Computed values

[DFT-PBE] ordered Ge₀.₁₈₇₅Si₀.₈₁₂₅ (Pm), (001) biaxial strain, ε = +0.75%: average volume per atom = 21.3 Å³ per atom
[DFT (LDA)] VMoO5 (P4/n), -2.4% biaxial strain in the (001) plane (remark: doubtful: it relaxed to a cell whose proportions differ from the given one's by over 8%): average volume per atom = 11.8 Å³ per atom [lab value: unstrained VMoO5 (P4/n): volume = 13.30 Å³/atom (diffraction)]
[DFT (r2SCAN)] Pb₄Nb₂O₉ (lead niobium oxide) (P-3m1), at 4 GPa: average volume per atom = 15.3 Å³ per atom
[MACE-MPA-0 (machine-learned potential)] Zn₂V₆CSe (P4/mmm): average volume per atom = 14.8 Å³ per atom
[DFT-PBE] LiAlS₂ (lithium aluminum sulfide) (R3m): average volume per atom = 20.1 Å³ per atom
[SevenNet-l3i5 (machine-learned potential)] Li₂PdIn intermetallic (F-43m): average volume per atom = 16.5 Å³ per atom
[DFT (r2SCAN)] TiVGe₂ (titanium vanadium germanide) (Pmm2): average volume per atom = 15.1 Å³ per atom
[Stillinger-Weber (force field)] ordered Hg₀.₅Zn₀.₅Se (R3m): average volume per atom = 25.3 Å³ per atom
[DFT (LDA)] BaAu5 (P6/mmm): average volume per atom = 20.8 Å³ per atom [lab value: volume = 21.23 Å³/atom (diffraction)]
[DFT-PBEsol] LaYCu₂Sb₄ (lanthanum yttrium copper antimonide) (P4mm), under uniaxial strain of -2.4% in the [100] direction: average volume per atom = 22.8 Å³ per atom
[DFT-PBEsol] GaIn₂N₃ (gallium indium nitride) (P3m1): average volume per atom = 14.1 Å³ per atom
[SevenNet-0+D3(BJ) (machine-learned potential)] Ag₂CuTeS₃I (Cm): average volume per atom = 23.4 Å³ per atom